DFT results

Calculations on WMoS4 (P-3m1) (biaxially strained by +0.5% in the (0001) plane) with MACE-MPA-0+D3(BJ) (machine-learned potential) yield an average volume per atom of 18 A^3/atom. Calculations on Cd4MgSe2Te3 (Imm2) with PET-OMAD-S (machine-learned potential) yield an average volume per atom of 32 A^3/atom. Calculations on Ge3Si3N8 (Imm2) (biaxially strained by +0.75% in the (100) plane) with DFT-r2SCAN yield an average volume per atom of 9 A^3/atom. Calculations on CrOsO6 (P4/mbm) with DFT-PBEsol yield an average volume per atom of 12 A^3/atom. With DFT-PBE, we obtain for diamond-cubic germanium an average volume per atom of 24 A^3/atom. In experiments on it, the volume is 22.64 Å³/atom (298 K, diffraction). With DFT (LDA), we obtain for paraelectric lithium tantalate an average volume per atom of 10 A^3/atom. Experiment gives LiTaO3 (R3c) a volume of 10.57 Å³/atom (293 K, diffraction). With MACE-MPA-0 (machine-learned potential), we obtain for CrCuSeTe (P3m1) an average volume per atom of 20 A^3/atom. Calculations on willemite-II silicon nitride (biaxially strained by -1.5% in the (001) plane) with GFN1-xTB (tight binding) yield an average volume per atom of 10 A^3/atom. In experiments on unstrained Si3N4 (P63/m), the volume is 10.39 Å³/atom (150 K, diffraction). Calculations on Eu2CrMnBi4 (Imm2) with DFT-r2SCAN yield an average volume per atom of 29 A^3/atom. With vdW-DF, we obtain for PbSnTe2 (P4/mmm) (-0.75% uniaxial strain parallel to [100]) an average volume per atom of 37 A^3/atom. With PBE+U, we obtain for Rb2Cr2Al2O7 (P-3m1) an average volume per atom of 21 A^3/atom. Calculations on W7Mo (C2/m) (biaxially strained by +1.5% in the (001) plane) with PET-OMAD-S (machine-learned potential) yield an average volume per atom of 16 A^3/atom. With MACE-MPA-0 (machine-learned potential), we obtain for LiInIr4O8 (F-43m) an average volume per atom of 12 A^3/atom. Calculations on Ta2NbCo9 (P4/mmm) (at 5 GPa) with DFT-PBE yield an average volume per atom of 12 A^3/atom. Calculations on wurtzite AlAs (P63mc) with DFT-r2SCAN yield an average volume per atom of 23 A^3/atom. In experiments on AlAs (F-43m), the volume is 22.67 Å³/atom (diffraction). Calculations on cubic CsPbBr3 (Pm-3m) with DFT-r2SCAN yield an average volume per atom of 42 A^3/atom. Measurements on it find a volume of 40.45 Å³/atom (diffraction).